We ran DFT-LDA on a (100) slab of Ti5ZnGa2 intermetallic (I4/mmm) (4.0 Å slab) and found that its DOS within ~0.2 eV of EF is 1.477 states/eV per atom.
When TaWMo2 (P4/mmm) is calculated with EAM (force field), the isotropic shear modulus μ (Hill approximation) is 111.7 GPa, the aggregate Young's modulus Y (VRH) is 293.0 GPa, the single-crystal elastic constant C11 is 399.4 GPa, the single-crystal elastic constant C12 is 187.6 GPa, the single-crystal elastic constant C13 is 188.1 GPa and the single-crystal elastic constant C33 is 401.1 GPa.
We ran DFT (PBEsol) on neutral interstitial B (B_i) in Hf4Ir3Zn intermetallic (I4/mmm) (32-atom cell, μi = μi(pure element)) and found that its ΔEf is -0.39 eV.
We ran DFT (PBEsol) on ordered Hf0.5Ti1.5Pd (P4mm) (remark: without LO-TO splitting) and found that its highest-frequency Γ mode without LO–TO splitting is 303 cm⁻¹.
When La4Pd3Ag intermetallic (Pmm2) is calculated with HSE06 hybrid DFT, the DOS within ~0.4 eV of EF is 0.685 states/eV per atom.
When LaLuO3 (R-3) is calculated with MACE-MPA-0 (machine-learned potential), the ΔEf is -3.68 eV atom⁻¹.
When a neutral Zn vacancy (site 1 of 4) in Mg3CdZn4O8 (P3m1) (48-atom cell) is calculated with DFT-LDA (remark: doubtful: the moment doesn't fit the electron count, so bands are partly filled on this k-mesh), the total spin moment per cell is 1.205 Bohr magnetons and the maximum local spin moment is 0.236 Bohr magnetons.
When a neutral Ga-on-P antisite (Ga_P) (site 3 of 3) in As2Ga6NP3 (Pm) (24-atom cell, μi = μi(pure element)) is calculated with r2SCAN meta-GGA (remark: doubtful), the ΔEf is 2.19 eV.
When ScCu3Ga2 (P63/mmc) is calculated with r2SCAN meta-GGA, the atomic volume is 14.4 Å3/atom.
When Cu replacing Fe (Cu_Fe) in L21 Co2FeGe (sublattice concentration 1/8) is calculated with PET-OMat-S (machine-learned potential), the energy of substitution is 0.21 eV.
We ran HSE06 hybrid DFT on a slab model of the (110) surface of iridium platinum germanide (IrPtGe4) (film thickness ~8 Å) and found that its calculated bandgap energy is 0.00 eV.
We ran r2SCAN+SOC on As replacing Si (As_Si) in SSc2Si (Cmcm) (sublattice concentration 1/8) and found that its DOS within ~0.4 eV of EF is 0.473 states/eV per atom.
When CaClInO2 (C2/m) is calculated with DFT-LDA, the calculated Eg^dir is 2.901 eV.
When Hf3Zr3GaBi2 intermetallic (P-62m) is calculated with HSE12s, the atomic volume is 22.3 Å3/atom.
When F replacing O (F_O) (4-fold site) in güggenite (Cu2MgO3) (sublattice concentration 1/24) is calculated with HISS (remark: doubtful: the cell isn't fully relaxed), the DOS within ~0.4 eV of EF is 0.202 states/eV per atom.
We ran r2SCAN+D4 on a (100) slab of AsGa2In3Sb4 (Imm2) (6.7 Å slab) and found that its ionisation energy is 4.72 eV.
When S replacing Se (S_Se) in palladium selenide (Pd5Se2) (P-1) (sublattice concentration 1/8) is calculated with optB88-vdW (remark: doubtful: it includes the strain energy of another functional's geometry), the energy of substitution is -0.29 eV.
We ran r2SCAN meta-GGA on ordered CrSn1.5Si0.5 (C2) (remark: not the ground state; doubtful: it relaxed to a cell whose proportions differ from the given one's by over 8%) and found that its DOS within ~0.4 eV of EF is 0.568 states/eV per atom, its spin polarization near EF is 11.71 %, its maximum local spin moment is 3.601 Bohr magnetons and its alloy formation enthalpy from the Fddd parent compounds CrSi2 and CrSn2 is 184.3 meV/atom.
We ran MS0 on a (100) slab of HgS4SeZn4 (Imm2) (7.8 Å slab) and found that its ionisation energy is 5.79 eV.
We ran DFT-LDA on a (010) slab of HgSSeZn (Pm) (14.1 Å slab) and found that its ionisation energy is 5.77 eV.
We ran PBEsol+DMFT on the (100) surface of HfTi2O (Cmmm) (4.6 Å film) and found that its maximum PM-phase persistent d-shell moment is 0.290 Bohr magnetons, its highest instantaneous on-site magnetic moment of the d electrons is 1.614 Bohr magnetons and its quasiparticle mass enhancement is 1.270.
We ran r2SCAN+SOC on HfTiTaPd intermetallic (P4mm) (remark: doubtful: it includes the strain energy of another functional's geometry) and found that its ΔEf is -0.32 eV atom⁻¹.
We ran HSE12 on a neutral Ge-on-Pd antisite (next to 4 Ge, 4 Ni, 4 Pd and 1 Si) in Pd2Ni2GeSi (P4mm) (24-atom cell) and found that its DOS within ~0.4 eV of EF is 0.232 states/eV per atom.
We ran HSE06+D3 on a two-dimensional (2D) nanosheet of BiSbSe2Te (P2_1/m) (layer count 1) and found that its calculated Eg^dir is 1.629 eV. In the lab, bulk BiSbSe2Te (tetradymite solid solution, R-3m) shows a band gap of 0.3 eV (77 K, scanning tunneling spectroscopy).
We ran DFT-LDA on a (11-20) slab of ordered In0.75Al0.25As (P3m1) (8.4 Å slab) (remark: doubtful: it includes the strain energy of another functional's geometry) and found that its surface energy γ is 0.59 J m⁻².
We ran DFT-LDA on a neutral Ag-on-Mo antisite (Ag_Mo) (site 3 of 3) in Mo5Ag intermetallic (C2/m) (Ag-rich environment, 36 atoms per supercell) (remark: doubtful: it includes the strain energy of another functional's geometry) and found that its ΔEf is 1.01 eV.
When C replacing N (C_N) (5-fold site) in niobium nitride (Nb4N5) (I4/m) (sublattice concentration 1/20) is calculated with r2SCAN meta-GGA, the DOS within ~0.4 eV of EF is 0.216 states/eV per atom.
We ran HSE06 hybrid DFT on potassium magnesium silver sulfide (KMgAgS2) (P2/c) and found that its a-axis lattice constant is 7.173 Å, its cell length b is 5.972 Å and its length of lattice vector c is 6.404 Å.
We ran DFT (PBEsol) on Sc4Ru3Ga intermetallic (R-3m) (remark: without LO-TO splitting) and found that its highest-frequency Γ mode without LO–TO splitting is 270 cm⁻¹.
We ran DFT (PBEsol) on Ni replacing Rh (Ni_Rh) in TiRhAl5 intermetallic (P4/mmm) (sublattice concentration 1/4) and found that its DOS within ~0.4 eV of EF is 0.428 states/eV per atom.
When a (010) slab of strontium tungsten oxide (SrW2O6) (C2/m) (4.4 Å slab) is calculated with v2-sregTM, the ionisation energy is 6.38 eV.
When neutral interstitial B (B_i) in Pd2AuAg2In2 intermetallic (C2/m) (28-atom cell, μi = μi(pure element)) is calculated with DFT (PBEsol), the ΔEf is 1.27 eV.